DFT results

In experiments on UPTe (I4/mmm), the ordered moment is 1.4 μB (UGeTe type, for U). Calculations on UPTe in I4/mmm, #139 with PBEsol+SOC (remark: doubtful) yield a density of electronic states g(E) within roughly 0.4 eV on either side of the Fermi level of 1.683 states/eV per atom, a maximum atom-resolved spin moment of 0.969 μB and a maximum on-site orbital magnetic moment (absolute value) of 1.474 μB.

With rVV10, we obtain for Ca2SCl2 in R-3m, #166 a cell volume per atom of 26 Å³ per atom.

With GGA-PBEsol, we obtain for Sc3MgO in Pm-3m, #221 a density of electronic states g(E) within roughly 0.4 eV on either side of the Fermi level of 0.729 states/eV per atom, a Hill shear modulus of 66.57 GPa, an isotropic Young's modulus in the Voigt–Reuss–Hill (VRH) scheme of 160.6 GPa, an elastic stiffness constant C11 of 163.7 GPa, an elastic stiffness constant C12 of 54.94 GPa and an elastic stiffness constant C44 of 76.21 GPa.

With r²SCAN, we obtain for Ga2BP3 in P3m1, #156 an a-axis length of 3.648 Å and a length of lattice vector c of 18.07 Å.

With HISS+SOC, we obtain for a (100)-oriented film of BaPt4Si4 (slab thickness of about 13 Å, indexed in the ordered cell, Pt atoms nearest the surface replaced with Cu) a theoretical E_gap of 0.0 eV.

With HISS, we obtain for the (100) surface of Ru2CoNiAl4 in I4/mmm, #139 (film thickness 4.2 Å) a WF of 4.8 eV.

Calculations on a tellurium atom occupying an antimony lattice site (site 6 of 6) in InAl5Sb6 in Cm, #8 (site fraction 1/18) with r²SCAN yield an a-axis length of 16.29 Å, a doped-site bond distance d_avg, averaged over the 4 nearest neighbours of 2.787 Å and a volume change per atom of 0.405 %.

With r²SCAN, we obtain for a platinum atom occupying an indium lattice site in CuAu-ordered CuInS2 (site fraction 1/8) (remark: doubtful: the moment doesn't fit the electron count, so bands are partly filled on this k-mesh) a theoretical energy gap between occupied and unoccupied states of 0.000 eV.

With TASK, we obtain for HfGeO4 in P4/nbm, #125 (remark: doubtful) a directionally averaged hole effective mass (harmonic mean) of 2.138 m_e.

Calculations on PtPdNi2SiGe3 in Pm, #6 with GGA-PBEsol yield a cell volume per atom of 14 Å³ per atom.

With r²SCAN+rVV10, we obtain for the (110) surface of CoCrO4 in Cmcm, #63 (film thickness 8.9 Å) (remark: doubtful: it includes the strain energy of another functional's geometry) a surface energy per unit area of 1.7 J m⁻².

Calculations on BaCuO4 in P-1, #2 with PBEsol+U (remark: doubtful) yield a directionally averaged hole effective mass (harmonic mean) of 2.487 m_e.

With r²SCAN+SOC, we obtain for ordered Hg0.25Zn0.75Se in P3m1, #156 an electron effective mass m* of 0.08 m_e.

With PET-MAD-S 1.6 (machine-learned potential), we obtain for ZrTiSn in P-62m, #189 a min. optical phonon freq. at Γ (imag. as negative) of 85.99 1/cm.

Calculations on Al12Si in Im-3, #204 with HSE06 (remark: doubtful: it includes the strain energy of another functional's geometry) yield a formation energy of 0.1 eV/atom.

With HSE06, we obtain for a neutral indium-site vacancy in BaRuIn3 in Pm-3m, #221 (40-atom cell, μ_i = μ_i(pure element)) (remark: doubtful: it includes the strain energy of another functional's geometry) a formation enthalpy of 2.3 eV.

Calculations on a cadmium atom occupying a tin lattice site (site 1 of 8) in AuCuSn2 in P3m1, #156 (site fraction 1/24) with MACE-MPA-0 (machine-learned potential) yield a substitutional energy of 0.1 eV.

Calculations on a neutral aluminum-site vacancy in PtCu2Al in P4/mmm, #123 (32 atoms per supercell) with GGA-PBEsol yield a density of electronic states g(E) within roughly 0.4 eV on either side of the Fermi level of 0.314 states/eV per atom.

Calculations on Ca9In4 in I4/m, #87 with LDA yield a density of electronic states g(E) within roughly 0.4 eV on either side of the Fermi level of 0.847 states/eV per atom.

With HSE06, we obtain for neutral antisite gold on the silver sublattice in Au3Ag2Bi3 in P6_3/mcm, #193 (32-atom cell, μ_i = μ_i(pure element)) (remark: doubtful: it includes the strain energy of another functional's geometry) a formation enthalpy of 0.1 eV.

In experiments on InSe (P-6m2), the optical gap is 1.9 eV (film, 2 layers, 300 K, photoluminescence). With HSE06@PBE, we obtain for a nanosheet of epsilon-InSe (1 layer thick) a theoretical minimum vertical band gap of 2.364 eV.

With optB88-vdW, we obtain for Ba6Zn2HgIn3 in Immm, #71 (remark: doubtful: it includes the strain energy of another functional's geometry) a formation energy referenced to the Fm-3m phases of Ba2ZnIn and Ba2HgIn of 0.032 meV per atom.

Calculations on the (010) surface of AgCu5 in Cmmm, #65 (film thickness 10.9 Å) with r²SCAN yield a nearest-neighbor distance averaged over all atoms of 2.568 Å, a separation of the film's two opposite outermost atomic planes of 9.196 Å and a minimum atomic pair distance r_min of 2.514 Å.

Calculations on the (11-20) surface of CaYPt4Sn2 in P-6m2, #187 (film thickness 6.8 Å) with rev-vdW-DF2 (remark: doubtful: it includes the strain energy of another functional's geometry) yield a surface energy per unit area of 1.2 J m⁻².